First-principles data

crystal, space group, system, experiment, method, result
HgCdGeTe4, I-4, -, -, r²SCAN+rVV10, magnetization M 0.0 μB/atom
Ta3GaB4, Pmmm, -, -, r²SCAN, crystal density 12.62 g/cm³; atomisation energy per atom 6.99 eV/atom; N(EF) 0.419 per eV per atom
barium calcium gallium oxide BaCaGa4O8, Imm2, -, -, r²SCAN, ε(0) 11
nickel beryllium silicide Ni5Be3Si4, R-3m, -, -, r²SCAN, resistivity ρ at 300 K 9 μΩ cm
PtSnSe, Pmn21, element: Sn, -, "a learned potential, harmonic, on a structure that the potential relaxed and DFT didn't", "wavenumber of the lowest-lying q = 0 optical phonon computed with an ML potential (negative for an unstable mode) 78 cm-1; highest Γ-point phonon frequency without LO-TO splitting (machine-learning potential) 228 cm-1; lowest cell-doubling zone-boundary phonon frequency (MLIP, imaginary modes shown as negative) 52 cm-1; MLIP minimum phonon frequency ω_min (negative if imaginary, otherwise 0) 0 cm-1; highest phonon frequency from a machine-learned interatomic potential 234 cm-1; average phonon frequency from a machine-learning interatomic potential 157 cm-1"
lithium zinc germanate, Pmn21, -, -, r²SCAN, largest principal effective mass of holes 6.26 m_0; splitting between the top two valence bands at the VBM 0.01 eV; closest approach in energy of the next band to the lowest conduction band in the vicinity of the CBM 2.92 eV; minimum splitting between the top two valence bands near the VBM 0.00 eV
La3Ge4Br, P-4m2, -, -, r²SCAN+rVV10, volume 27 Å^3/atom
PICl6, P-421m, -, "density = 2.53 g/cm³ (tetragonal, single crystal, X-ray density from lattice constants, X-ray diffraction)", r²SCAN+D4, crystal density 2.49 g/cm³; formation energy with respect to competing phases -23 meV atom⁻¹
gadolinium nickel boride GdNi3B2, P6/mmm, -, -, r²SCAN, rigidity modulus 88.7 GPa; modulus of elasticity 231 GPa
γ-indium sulfide, -, -, -, r²SCAN, largest principal effective mass of holes 2.14 m_0; splitting between the top two valence bands at the VBM 0.74 eV; closest approach in energy of the next band to the lowest conduction band in the vicinity of the CBM 2.94 eV; minimum splitting between the top two valence bands near the VBM 0.17 eV; r2SCAN hole effective mass averaged in the layer plane 2.14 m_0
barium tin sulfide Ba3SnS4, R3m, -, -, DD-r²SCANH with spin-orbit coupling, DD-r2SCANH minimum direct gap minus fundamental gap 0.02 eV
zirconium germanide Zr3Ge, Pm-3n, -, -, GGA-PBEsol, volume 20 Å^3/atom
Cs2NiSb2, Cmcm, -, -, "r²SCAN+rVV10, from the elastic constants", compressional wave speed in the polycrystal 2.48 km/s; vt (polycrystal) 1.36 km/s; Debye temperature (TD) derived from the elastic tensor 135 K
Pd2O3F2, C2/m, temperature: 300, -, r²SCAN, "lattice contribution to the thermal conductivity at 300 K, maximized over direction (Boltzmann equation, r2SCAN functional) 66.31 W/m·K; r2SCAN phonon thermal conductivity κph in the direction of poorest heat conduction at 300 K 7.29 W/m·K; lattice thermal conductivity anisotropy κ_max/κ_min at 300 K (r2SCAN) 9.1; mean κ_lat at 300 K with no phonon–isotope scattering (r2SCAN phonon BTE) 30.29 W/m·K; mean relative phonon linewidth at 300 K (r2SCAN) 0.5 %; four-phonon scattering fraction for heat-carrying modes at 300 K from the Boltzmann transport equation with r2SCAN 9 %"
barium palladium rhodium nitride Ba2PdRhN2, Pmmm, -, -, r²SCAN, 300 K resistivity of 8-nm-wide square nanowires calculated with the r²SCAN functional 6.1 μΩ cm
cesium tetraiodomercurate, P21/m, -, Cs2HgI4 (P21): volume = 50.80 Å³/atom (diffraction), r²SCAN+rVV10, volume 47 Å^3/atom
intermetallic PdAg3, I4/mmm, -, -, r²SCAN, volume 17 Å^3/atom
calcium mercury zinc fluoride Ca4Hg3Zn4F18, P-1, -, -, "r²SCAN with independent particles and HSE06's gap, at long wavelengths", zero-frequency birefringence at the independent-particle level 0.299; long-wavelength refractive index (IPA) 1.75
lithium lead tin sulfide Li2PbSnS4, I-42m, -, -, an optimally tuned hybrid with spin-orbit coupling, calculated band-gap energy 2.3 eV
intermetallic LiCaAg, Pnma, -, -, "r²SCAN, from the optical spectrum", "ωp,intra 4.36 eV"
intermetallic BaCo2Al9, P6/mmm, -, -, "phonons alone in r²SCAN, at 300 K", electron mean free path λ (300 K) 24.7 nm
P2SBr2, P2/c, -, -, r²SCAN+D4, magnetization M 0.0 μB/atom
indium gallium oxide In2Ga4O9, C2/c, -, -, r²SCAN, heat of formation -2.0 eV/atom
calcium magnesium gallium nitride CaMg2GaN3, P63/mmc, -, -, "r²SCAN, of the electrons alone, at long wavelengths", refr. index 2.562; birefringence 0.449